Computed values

- Cu2CdSiSTe3 (space group Cm): r2SCAN (remark: without LO-TO splitting) highest Γ-point phonon frequency 432 cm-1
- BaCaAuBi (space group F-43m): r2SCAN (remark: without LO-TO splitting) highest Γ-point phonon frequency 126 cm-1
- L12 FePt3, ε_[110] = -1.5%, uniaxial: PBEsol (remark: not the ground state; without LO-TO splitting) highest Γ-point phonon frequency 202 cm-1
- Li4BaBi2 (space group R-3m): PET-OMAD-S (machine-learned potential) (remark: without LO-TO splitting) highest Γ-point phonon frequency 351 cm-1
- PbSi3C3Sn (space group Pm), -1% biaxial strain in the (001) plane: r2SCAN (remark: without LO-TO splitting) highest Γ-point phonon frequency 883 cm-1
- GeSi7C2 (space group R3m), biaxially strained by -2% in the (0001) plane: r2SCAN (remark: without LO-TO splitting) highest Γ-point phonon frequency 761 cm-1
- L12 Ni3Ge (space group Pm-3m): rVV10 (remark: without LO-TO splitting) highest Γ-point phonon frequency 278 cm-1
- Ti4CoPd (space group P4/mmm): PBEsol (remark: without LO-TO splitting) highest Γ-point phonon frequency 327 cm-1
- InGa3AlP5 (space group R3m), using the InGa3AlAs5 cell parameters: SevenNet-l3i5 (machine-learned potential) (remark: without LO-TO splitting) highest Γ-point phonon frequency 356 cm-1
- Mg2PdNi (space group P4/mmm): PBEsol (remark: without LO-TO splitting) highest Γ-point phonon frequency 330 cm-1
- 15R-ZnS (space group R3m), +3.6% uniaxial strain along [11-20], other dimensions held: PBEsol (remark: without LO-TO splitting) highest Γ-point phonon frequency 326 cm-1; vs experiment: unstrained ZnS (F-43m): highest zone-centre phonon = 277 cm⁻¹ (Raman scattering at room temperature)
- Ge3Si3C2 (space group Pmm2): PBEsol (remark: without LO-TO splitting) highest Γ-point phonon frequency 614 cm-1